First-principles data

compound; symmetry; case; theory; remark; result; measured
chalcostibite CuS2Sb; -; -; Boltzmann equation in r2SCAN+rVV10; -; "off-diagonal share of the lattice thermal conductivity at 300 K from r2SCAN Boltzmann transport 3.74 %; ratio of maximum to minimum directional lattice thermal conductivity at 300 K from the Boltzmann transport equation with the r2SCAN functional 2.30; lowest directional κ_L at 300 K (r2SCAN, phonon BTE) 2.05 W m-1 K-1; average frequency-normalised phonon linewidth at 300 K (Boltzmann transport, r2SCAN) 3.48 %; mean κ_lat at T = 300 K obtained by solving the phonon Boltzmann equation with r2SCAN force constants 3.41 W m-1 K-1"; thermal conductivity 1.5 W/(m K) (300 K)
Cd5OS4; I-4m2; -; HSE06 hybrid DFT; -; net magnetization 0.0 μ_B/atom; -
CsBi5S8; C2/m; -; strained cells' levels (r2SCAN, without spin-orbit coupling); -; deformation potential constant E_1 for electrons 3.7 eV; -
BiScCr2O8; F222; -; r2SCAN+U; -; "maximum local magnetic moment 0.84 μ_B; magnetic polarization J 0.15 T; min(E_non-FM) − E_FM 7 meV per magnetic atom"; -
Cd5Al2Te8; I-4m2; -; r2SCAN+rVV10; -; net magnetization 0.0 μ_B/atom; -
SeSi2; Cmcm; -; HSE06+D3; -; formation enthalpy -0.2 eV atom⁻¹; -
Ta4W3; I4/mmm; -; r2SCAN meta-GGA; -; formation enthalpy -0.1 eV atom⁻¹; -
Mg5S4Se; I4/m; temperature: 600, bands: hse06, carriers: electrons, doping: 19; derived from AMSET without the carriers' screening of phonons (r2SCAN's bands fitted to HSE06's, with spin-orbit coupling), and from the phonons' Boltzmann equation (r2SCAN+rVV10); -; n-type zT_max at 600 K with κ_lat extrapolated from 300 K 0.108; -
AlTe4Y5; I4/m; -; r2SCAN meta-GGA; -; volume per atom 29 Å3/atom; -
Ca2Ge3O8; C2/m; -; HSE06 hybrid DFT; -; net magnetization 0.0 μ_B/atom; -
F7YZr; P2_1; -; a fit to the RPA's screening (on r2SCAN's bands); -; screening wavenumber 1.38 Å⁻¹; -
Al4CaGd; F-43m; -; r2SCAN meta-GGA; -; volume per atom 21 Å3/atom; -
BiLaO4; C2/c; -; perturbation theory (r2SCAN); -; optical dielectric constant (AMSET input) 5.0; -
Mo5Ta3; Immm; -; optB86b-vdW; -; volume per atom 16 Å3/atom; -
Sb3Se2Te2; C2/m; -; r2SCAN+rVV10; -; "density ρ 6.05 g/cm³; decomposition energy ΔE_d (compound minus competing phases) 80 meV/atom; cohesive energy (E_coh) 2.81 eV atom⁻¹; total DOS at the Fermi energy 0.39 per eV per atom"; -
Co2Mn3O8(101) surface; Pmn2_1; -; r2SCAN meta-GGA; may be polar; surface energy γ 1.3 J m⁻²; -
TaRuSb; F-43m; -; HSE06 hybrid DFT; -; "calculated smallest direct band-gap energy E_g,dir 2.59 eV; calculated band gap with SOC 1.28 eV"; -
B4C; Cm; -; HSE06 hybrid DFT; -; calculated smallest direct band-gap energy E_g,dir 4.14 eV; "B4C (R-3m): band gap 2.09 eV (boron carbide, exact stoichiometry not stated; later revised value)"
FeO4Sb; Cmmm; -; r2SCAN+U; -; "maximum local magnetic moment 4.03 μ_B; magnetic polarization J 0.00 T; min(E_non-FM) − E_FM -30 meV per magnetic atom"; -
AsS2; P2_1; -; r2SCAN+rVV10; -; "calculated Kane energy at the minimum direct band gap 0.58 eV; calculated optical absorption edge minus bandgap 0.28 eV"; -
AuSrZn3; I4mm; -; r2SCAN meta-GGA; -; volume per atom 21 Å3/atom; -
InNaTe2; I4/mcm; -; r2SCAN+rVV10 with the gap of HSE06, with independent particles; -; "largest principal value of the long-wavelength refractive index n_∞ 3.07; single-oscillator energy E_0 4.0 eV"; -
AlGa2Mn3; Cmmm; -; r2SCAN meta-GGA; -; "maximum local magnetic moment 3.38 μ_B; magnetic polarization J 0.00 T; magnitude of the spin polarisation P at the Fermi energy 0.00 %; min(E_non-FM) − E_FM -61 meV per magnetic atom"; -
Nb2C; Pbcn; -; r2SCAN meta-GGA; -; "density ρ 7.80 g/cm³; decomposition energy ΔE_d (compound minus competing phases) 17 meV/atom; cohesive energy (E_coh) 7.40 eV atom⁻¹; total DOS at the Fermi energy 0.38 per eV per atom"; "Nb2C (hexagonal, P63/mmc): cohesive energy 8.1 eV per atom (atomization energy from thermochemical data at 298 K); Nb2C (orthorhombic): density 7.85 g/cm³ (theoretical (fully dense))"
4H-S2Sn; P6_3mc; -; r2SCAN+rVV10; -; "phononic thermal conductivity κ_ph parallel to the crystallographic a axis at 300 K from the BTE at the r2SCAN level 15.90 W m-1 K-1; BTE-calculated b-direction phonon thermal conductivity κ_ph at 300 K in r2SCAN 15.90 W m-1 K-1; κ_L along c at 300 K (r2SCAN-BTE) 1.85 W m-1 K-1; phonon MFP at 50% of cumulative κ_L at 300 K from the Boltzmann transport equation with r2SCAN 60.6 nm; isotopically pure average lattice thermal conductivity at 300 K (r2SCAN, BTE) 11.44 W m-1 K-1; four-phonon scattering rate of heat-carrying phonons normalized to their total rate at 300 K (Boltzmann equation, r2SCAN functional) 4.4 %"; S2Sn (P-3m1): thermal conductivity 3.45 W/(m K) (nanostructure, 16 nm, in the basal plane, 295 K, microfabricated thermoelectric measurement platform)
ORuZr6; P-1; -; r2SCAN meta-GGA; -; a* − b* -2.0; -
Ca2Cu7Al3; P2/m; -; r2SCAN meta-GGA; -; B_0 96 GPa; -
GaS; R-3m; start: r²SCAN, carriers: holes; G0W0 from r2SCAN, with spin-orbit coupling where it matters, at 300 K; -; m*_DOS (holes, G0W0) 1.07 m_0; -
Bi14MoO24; P1; -; r2SCANh; -; formation enthalpy -1.4 eV atom⁻¹; -
Ba2IrO6Sc; Fm-3m; -; r2SCAN meta-GGA; -; formation enthalpy -2.6 eV atom⁻¹; -
stannite Cu2SiTe4Zn; I-42m; -; Boltzmann equation in the hybrid HSE06; -; "κ_L,max/κ_L,min (HSE06, 300 K) 1.27; smallest eigenvalue of the HSE06 κ_l tensor at 300 K 6.09 W m-1 K-1; mode-averaged phonon linewidth normalized by frequency at 300 K with the HSE06 hybrid functional 1.1 %; mean phonon thermal conductivity at 300 K from Boltzmann transport with the HSE06 hybrid functional 7.20 W m-1 K-1"; -
GdInO3; Pnma; temperature: 300; Boltzmann equation in r2SCAN; without scattering by spins; "mean κ_lat at T = 300 K obtained by solving the phonon Boltzmann equation with r2SCAN force constants 1.75 W m-1 K-1; lowest directional κ_L at 300 K (r2SCAN, phonon BTE) 1.62 W m-1 K-1; ratio of maximum to minimum directional lattice thermal conductivity at 300 K from the Boltzmann transport equation with the r2SCAN functional 1.17"; -